Simulation summary

With non-SCC DFTB (tight binding), we obtain for α-quartz SiO₂ an average volume per atom of 12 Å³/atom. Measurements on it find a volume of 12.56 Å³/atom (diffraction).

Calculations on the neutral tungsten vacancy in a sheet of WSSe (36-site supercell) with PBEsol yield a vertical height h between the lowest and highest atoms of 3.272 angstrom, an average outward movement of the atoms coordinating the defect site of 0.005 angstrom and a largest displacement of a host atom of 0.086 angstrom.

Calculations on a phosphorus-for-sulfur substitution (site 2 of 2) in TiSnS₂Se₂ (space group P3m1) (x_P = 25%) with PBE+D3(BJ) yield an a-axis length of 3.566 angstrom, a unit cell dimension c of 11.69 angstrom, a mean dopant-site bond length (CN = 3) of 2.655 angstrom and a volumetric strain based on volume per atom of -2.389 %.

With PBEsol, we obtain for an oxygen-for-nitrogen substitution (next to 6 V) in TaV₂N₃ (space group P6̄m2) (x_O = 8.33%) a near-Fermi-level density of states (DOS, window half-width ≈ 0.4 eV) of 0.155 states/eV per atom.